First-principles data

[DFT (r2SCAN)] wurtzite InAs, -4.5% biaxial strain in the (0001) plane: lowest optical phonon at the zone centre (negative if imaginary) = 38.00 cm⁻¹, mean lattice thermal conductivity at 300 K = 22.26 W/(m K), lattice thermal conductivity across the c axis at 300 K = 20.47 W/(m K), lattice thermal conductivity along the c axis at 300 K = 25.85 W/(m K), mean lattice thermal conductivity at 300 K with a single isotope of each element = 22.31 W/(m K); vs measured: InAs (P63mc): thermal conductivity = 14 W/(m K) (nanostructure, 70 nm, along c, 295 K, 3-omega on suspended single nanowires)